| crystal | space group | case | method | remark | result | observed |
|---|---|---|---|---|---|---|
| Cd$_2$ZnTe$_3$ (cadmium zinc telluride) | Imm2 | (010) surface, 20.2 Å film | optB88-vdW | - | ionization energy 5.23 eV | - |
| CdI2-type platinum(IV) selenide | - | nanosheet, 2 layers | DFT (LDA) | - | CBM depth below vacuum 4.89 eV | - |
| GeSb$_2$Se$_2$Te$_2$ | R3m | nanosheet, 1 layer | hybrid DFT (HSE06) | doubtful | CBM depth below vacuum 5.06 eV | - |
| GeSi3 | Cm | neutral Si vacancy (site 1 of 9), 36-atom cell | vdW-DF-cx | - | computed highest occupied to lowest unoccupied eigenvalue gap 0.000 eV | - |
| InGaSc$_2$O$_6$ (indium gallium scandium oxide) | Cm | - | MACE-MPA-0 (machine-learned potential) | - | frequency of the highest optical mode at Γ in the computed cell 663.6 cm⁻¹ | - |
| InAlS3 | R32 | - | MACE-MPA-0 (machine-learned potential) | - | E$_{form}$ -0.73 eV atom⁻¹ | - |
| TaMoS$_3$Se | P3m1 | - | r²SCAN+D3(BJ) | doubtful | mean density of states in a window of roughly ±0.4 eV centred on E$_F$ 0.334 states/eV per atom | - |
| W4Ge3Si5 | Amm2 | neutral Si vacancy (next to 1 Ge, 4 Si and 5 W), 24-atom cell | DFT (r2SCAN) | - | average outward movement of the atoms coordinating the defect site -0.034 Å; maximum change in position of a host atom 0.185 Å | - |
| PbSn$_2$C$_3$ (lead tin carbide) | P3m1 | In$_{Sn}$ (site 2 of 2), 1 in 8 | DFT-PBEsol | - | length of lattice vector a 3.604 Å; unit cell dimension c 8.874 Å; ⟨d⟩ from the doped site to its 4 NNs 2.222 Å; ΔV/V (per-atom volumes) 0.285 % | - |
| HfSnO4 | Cmmm | (100) surface, 10.2 Å film | HSE06@PBE | - | computed E$_g$ 2.86 eV | - |
| Mo6GaAl | Pm-3 | Cd substituting for Ga, 1 in 4 | DFT-PBE | doubtful: it includes the strain energy of another functional's geometry | substitution energy E$_{sub}$ 2.14 eV | - |
| hexagonal close-packed elemental ruthenium | - | - | DFT (r2SCAN) | - | volume 13.5 Å³/atom | volume 13.55 Å³/atom (diffraction) |
| TaNb$_2$AsP$_2$ | Cm | Si$_{P}$ (site 3 of 4), 1 in 12 | DFT (LDA) | doubtful: it includes the strain energy of another functional's geometry | substitution energy E$_{sub}$ 1.51 eV | - |
| Pb$_5$S$_4$Se (010) surface | Immm | 11.9 Å film | DFT (LDA) | doubtful: it includes the strain energy of another functional's geometry | surface energy 0.30 J/m² | - |
| TaW$_3$S$_8$ (tantalum tungsten sulfide) | Pmm2 | neutral V$_{W}$ (site 2 of 3), 24-atom cell, from the pure elements | PBE+D3(BJ) | - | formation enthalpy 6.43 eV | - |
| Sn$_3$ZnO$_4$ (tin zinc oxide) | Pmm2 | - | PBE+D3(BJ) | - | length of lattice vector a 3.816 Å; cell parameter along the b axis 7.774 Å; unit cell dimension c 4.684 Å; ρ$_{calc}$ 5.801 g/cm3; average nearest-neighbor distance ⟨d$_{NN}$⟩ 2.124 Å; average spacing between neighboring layers 4.684 Å | - |